Computed values

With GGA-PBEsol, we obtain for Ge3Si3N8 in Cc a lattice parameter a of 8.013 Å, a lattice parameter b of 13.87 Å, a c of 5.777 Å, a theoretical density of 4.285 g/cm3, an average distance from each atom to its closest neighbor of 1.759 Å and a ∠(a, c) of the conventional cell of 90.62 degrees.
With GGA-PBEsol, we obtain for Ag3Sb in Pmmn (+1% biaxial strain parallel to (010)) a lattice parameter a of 4.845 Å, a lattice parameter b of 5.850 Å, a c of 5.304 Å, a theoretical density of 9.838 g/cm3, an average distance from each atom to its closest neighbor of 2.916 Å and a shortest Sb nearest-neighbour distance of 2.926 Å. Experiment gives Ag3Sb (Pmmn) a = 4.85, b = 5.99, c = 5.24 Å (diffraction, on the paper's own axes). Experiment gives unstrained Ag3Sb (dyscrasite) a density of 9.74 g/cm³ (given as specific gravity).
With GGA-PBE, we obtain for Al4P3Sb in R3m (+1% axial strain in the [0001] direction) a lattice parameter a of 4.005 Å, a c of 39.91 Å, a theoretical density of 2.899 g/cm3, an average distance from each atom to its closest neighbor of 2.425 Å, a shortest Al nearest-neighbour distance of 2.392 Å and a longest Al–X distance (X = first-shell neighbor) of 2.689 Å.
Calculations on MoTi in Cmmm (+0.5% axial strain in the [010] direction) with GGA-PBE yield a lattice parameter a of 3.170 Å, a lattice parameter b of 4.690 Å, a c of 4.296 Å, a theoretical density of 7.479 g/cm3, an average distance from each atom to its closest neighbor of 2.669 Å and a shortest Ti nearest-neighbour distance of 2.669 Å.
With GGA-PBEsol, we obtain for TiZr2HfO8 in C222 (+0.8% axial strain in the [001] direction) a lattice parameter a of 5.535 Å, a lattice parameter b of 10.37 Å, a c of 5.609 Å, a theoretical density of 5.540 g/cm3, an average distance from each atom to its closest neighbor of 2.006 Å and a shortest Zr nearest-neighbour distance of 2.034 Å.
Calculations on NbZrHfVO8 in I-4 (under 3 GPa) with r²SCAN yield a lattice parameter a of 4.977 Å, a c of 10.30 Å, a theoretical density of 7.049 g/cm3, an average distance from each atom to its closest neighbor of 1.950 Å, a shortest O nearest-neighbour distance of 1.889 Å and a longest O–X distance (X = first-shell neighbor) of 2.260 Å.
With GGA-PBE, we obtain for GeSi5N8 in Pm (-1.6% uniaxial strain along [100]) a lattice parameter a of 7.594 Å, a lattice parameter b of 2.960 Å, a c of 7.751 Å, a theoretical density of 3.550 g/cm3, an average distance from each atom to its closest neighbor of 1.746 Å and a shortest Si nearest-neighbour distance of 1.725 Å.
With GGA-PBEsol, we obtain for FeCo3PdNi3 in P-4m2 (-2.4% uniaxial strain along [001]) a lattice parameter a of 3.577 Å, a c of 6.873 Å, a theoretical density of 9.725 g/cm3, an average distance from each atom to its closest neighbor of 2.452 Å, a shortest Co nearest-neighbour distance of 2.423 Å and a longest Co–X distance (X = first-shell neighbor) of 2.539 Å.